First-principles data

wurtzite MgTe (P63mc) by revPBE → volume per atom 35.3 Å^3/atom [experiment: volume 33.00 Å³/atom (diffraction)]
GaSb by DFT (PBE) → empirically estimated Vickers hardness 4.359 GPa, polycrystalline longitudinal sound velocity 3.986 km s⁻¹, speed of sound (shear waves, polycrystal) 2.333 km s⁻¹, elastic Debye temperature θD 247.9 K [experiment: Knoop hardness 450 kgf/mm² (300 K), longitudinal speed of sound 4.3 km/s, transverse speed of sound 2.52 km/s, Debye temperature 265 K]
2H-CuInO2, +0.8% biaxial strain in the (11-20) plane by DFT (PBEsol) → ΔE vs. the undeformed cell 1.430 meV/atom, mean biaxial stress (tension positive) 2.124 GPa
Zn2SiO4 (I-42d), +3.6% uniaxial strain along [001], other dimensions held by DFT (PBEsol) → mean nearest-neighbour distance 1.751 angstrom, distance from oxygen to the closest atom in its first coordination shell 1.659 angstrom, maximum distance from O to its first-shell neighbors 1.659 angstrom
Ba2CaTi3O9 (Amm2), +0.75% biaxial strain in the (001) plane by DFT (PBE) → computed smallest valence-to-conduction band gap at the same k-point 2.741 eV
SrPbZr2O6 (Pmm2) by r2SCAN+rVV10 → volume per atom 14.4 Å^3/atom
In2PAs (P-4m2), +2% biaxial strain in the (110) plane by GFN1-xTB (tight binding) (remark: without LO-TO splitting) → highest Γ-point phonon frequency 321 cm-1
SnGe2N4 (Imma) by HSE06@PBE → computed smallest valence-to-conduction band gap at the same k-point 1.865 eV
YSc2AlN4 (I-4m2), +1.5% biaxial strain in the (001) plane by DFT (PBEsol) → ΔE vs. the undeformed cell 5.973 meV/atom, mean biaxial stress (tension positive) 5.534 GPa
BPO4 (P21), at 15 GPa by DFT (PBEsol) → lattice constant a 4.007 angstrom, lattice parameter b 7.065 angstrom, lattice parameter c 4.317 angstrom, ρ_calc 3.239 g/cm^3, mean nearest-neighbour distance 1.449 angstrom [experiment: BPO4 (high-cristobalite type, I-4) at ambient pressure: density 2.802 g/cm³ (X-ray density)]
CuZr (Pm-3m), +2% biaxial strain in the (111) plane, other dimensions held by DFT (PBEsol) → density of electronic states g(E) within roughly 0.2 eV on either side of the Fermi level 1.402 states/eV per atom, average band velocity magnitude at EF 2.916 10⁵ m/s, ΔE vs. the undeformed cell 11.23 meV/atom, mean biaxial stress (tension positive) 5.294 GPa
NiSe2 (Pa-3), -3% biaxial strain in the (111) plane by PET-OMat-S (machine-learned potential) → ΔE vs. the undeformed cell 13.44 meV/atom, mean biaxial stress (tension positive) -4.380 GPa